Q: What does DFT (PBEsol) give for the (100) surface of Ir2CoZn (space group I-4m2) (9.2 Å film) (remark: doubtful)?
A: The density of states N(E) averaged over approximately E_F ± 0.2 eV is 1.121 states/eV per atom, the degree of spin polarisation around E_F is -24.56 % and the highest spin moment of any atom is 1.461 μ_B.

Q: What does HSE06 hybrid DFT give for the Al5 Cu1 Rh6 (010) surface (space group Cmmm) (6.3 Å slab)?
A: The vacuum work function is 4.8 eV.

Task: estimate the PBEsol+DMFT result for Si_Mn in L10 PtMn (1 out of 16) (remark: not the ground state).
Answer: largest long-lived d-shell local moment in the paramagnetic state 3.914 μ_B and largest instantaneous d-shell moment m_inst 4.019 μ_B

Q: What does HSE06 hybrid DFT give for Se4 V3 (space group C2/m)?
A: The calculated electronic band gap is 0.0 eV.

Q: What does DFT (PBEsol) give for the In3 Ir1 (010) surface (space group Pnma) (12.5 Å slab)?
A: The density of states N(E) averaged over approximately E_F ± 0.2 eV is 0.621 states/eV per atom.

Task: estimate the DFT (PBEsol) result for the Al5 Sc2 Zr1 (100) surface (space group I4/mmm) (8.2 Å slab).
Answer: specific surface energy 1.5 J m-2

Q: What does HSE06 hybrid DFT give for neutral Vac_O (site 1 of 8) in Cd1 Mg2 O4 Zn1 (space group Pm) (64-atom simulation cell)?
A: The calculated widest DOS gap near the Fermi level E_F is 2.329 eV and the calculated energy gap between occupied and unoccupied states is 2.329 eV.

Task: estimate the DFT-LDA result for neutral Mn_Ge in B1 Ge2 Mn6 (space group P31m) (27-atom simulation cell).
Answer: density of states N(E) averaged over approximately E_F ± 0.4 eV 0.923 states/eV per atom, degree of spin polarisation around E_F 0.34 %, total magnetic moment per cell 52.97 μ_B and highest spin moment of any atom 3.228 μ_B

Task: estimate the rMGGAC result for neutral Li_i in Cl4 Cs1 Fe1 (space group Pnma) (24-atom simulation cell) (remark: doubtful: the moment doesn't fit the electron count, so bands are partly filled on this k-mesh).
Answer: total magnetic moment per cell 16.42 μ_B and highest spin moment of any atom 4.018 μ_B

Q: What does DFT (PBEsol) give for neutral Zn_Ge in Ge1 Rb2 Zn1 (space group Cmcm) (32-atom supercell, elemental reference states) (remark: doubtful)?
A: The formation enthalpy is 1.6 eV.

Task: estimate the DFT (PBEsol) result for the (110) surface of Ta5Mo4Ni (space group P4/mmm) (6.8 Å film).
Answer: calculated electronic band gap 0.0 eV

Task: estimate the HSE06 hybrid DFT result for Al1 Fe1 La2 O6 (space group I4/m) (remark: not the ground state).
Answer: calculated energy gap between occupied and unoccupied states 3.503 eV and highest spin moment of any atom 4.192 μ_B

Task: estimate the PET-OMat-S (machine-learned potential) result for Fe1 Ga2 Pt1 Rh4 (space group P4/mmm).
Answer: volume per atom 14 Å³ per atom

Q: What does r2SCAN meta-GGA give for a (001) surface slab of Cu2 Pt1 (roughly 11 Å in thickness, outermost Cu sites occupied by Ni)?
A: The net magnetic moment μ is 0.2 μ_B/atom.

Q: What does PET-MAD-S 1.6 (machine-learned potential) give for Si1 Zr2 (space group I4/mmm)?
A: The volume per atom is 20 Å³ per atom.
Experiment gives Si1 Zr2 (I4/mcm) a volume of 19.29 Å³/atom (diffraction).

Task: estimate the r2SCAN meta-GGA result for Pb_Sn (site 1 of 2) in Mg3 O6 Sn2 Zn1 (space group Pm) (1 out of 4) (remark: doubtful: it includes the strain energy of another functional's geometry).
Answer: substitutional energy -0.1 eV

Task: estimate the HSE06 hybrid DFT result for neutral Hf_Ta (site 2 of 5) in C8 Hf1 Ta7 (space group P2/m) (32-atom simulation cell).
Answer: density of states N(E) averaged over approximately E_F ± 0.4 eV 0.250 states/eV per atom

Q: What does DFT (PBEsol) give for the NiAs-type MgSe (11-20) surface (11.5 Å slab)?
A: The specific surface energy is 0.7 J m-2.

Task: estimate the DFT-LDA result for Cl_S (site 2 of 6) in Cd4 Mg3 S6 Se1 (space group Cm) (1 out of 12) (remark: doubtful: it includes the strain energy of another functional's geometry).
Answer: substitutional energy 1.0 eV

Task: estimate the r2SCAN+D4 result for Au substituting for Mg (site 2 of 2) in MgS (space group Pmmn) (1 in 24).
Answer: total magnetic moment per cell 1 μ_B and highest spin moment of any atom 0.293 μ_B

Q: What does OFR2 give for neutral Zr_Y in B4 Y1 Zr1 (space group P6/mmm) (24-atom simulation cell)?
A: The density of states N(E) averaged over approximately E_F ± 0.4 eV is 0.190 states/eV per atom.

Q: What does DFT (PBEsol) give for Co2 Ni1 W1 (space group I-4m2)?
A: The density of states N(E) averaged over approximately E_F ± 0.4 eV is 1.046 states/eV per atom, the degree of spin polarisation around E_F is -27.71 % and the highest spin moment of any atom is 0.601 μ_B.

Task: estimate the DFT-LDA result for Sc substituting for Ge in GeS2 (space group P42/nmc) (1 in 8) (remark: doubtful).
Answer: total magnetic moment per cell 0.314 μ_B and highest spin moment of any atom 0.037 μ_B

Q: What does PBEsol+D3(BJ) give for the C3 Mg2 (100) surface (space group Pnnm) (15.8 Å slab)?
A: The ionization potential (IP) is 4.9 eV.

Q: What does DFT (PBEsol) give for the La1 Mg2 Zn4 (100) surface (space group I4/mmm) (10.4 Å slab) (remark: doubtful)?
A: The density of states N(E) averaged over approximately E_F ± 0.2 eV is 0.507 states/eV per atom.

Q: What does r2SCAN+SOC give for the Cu2 Ge1 Te3 (010) surface (space group Imm2) (18.8 Å slab)?
A: The density of states N(E) averaged over approximately E_F ± 0.2 eV is 0.151 states/eV per atom.

Q: What does SevenNet-0 (machine-learned potential) give for neutral As_S (site 1 of 2) in As3 P1 S4 Y8 (space group R-3m) (32-atom supercell, elemental reference states)?
A: The formation enthalpy is 1.2 eV.

Task: estimate the MACE-MPA-0 (machine-learned potential) result for Sn substituting for Mg in Mg4Pd3In (space group P4/mmm) (1 in 16).
Answer: substitutional energy 0.4 eV

Q: What does r2SCAN+D3(BJ) give for neutral Vac_S (site 4 of 4) in S4 Se2 Ti3 (space group P3m1) (36-atom simulation cell)?
A: The density of states N(E) averaged over approximately E_F ± 0.4 eV is 0.439 states/eV per atom.

Task: estimate the r2SCAN meta-GGA result for neutral Vac_Ir (next to 4 Fe, 6 Ir and 2 Rh) in Fe1 Ir2 Rh1 (space group Pmm2) (32-atom simulation cell) (remark: not the ground state).
Answer: density of states N(E) averaged over approximately E_F ± 0.4 eV 0.978 states/eV per atom, degree of spin polarisation around E_F -0.70 %, total magnetic moment per cell 26.98 μ_B and highest spin moment of any atom 3.273 μ_B

Task: estimate the DFT (PBEsol) result for the Al3 Sc5 (110) surface (space group P4/mmm) (8.8 Å slab).
Answer: specific surface energy 1.4 J m-2

Task: estimate the OFR2 result for UFe8Al4 (space group C2/m) (remark: doubtful).
Answer: density of states N(E) averaged over approximately E_F ± 0.4 eV 0.949 states/eV per atom, degree of spin polarisation around E_F -21.22 % and highest spin moment of any atom 2.064 μ_B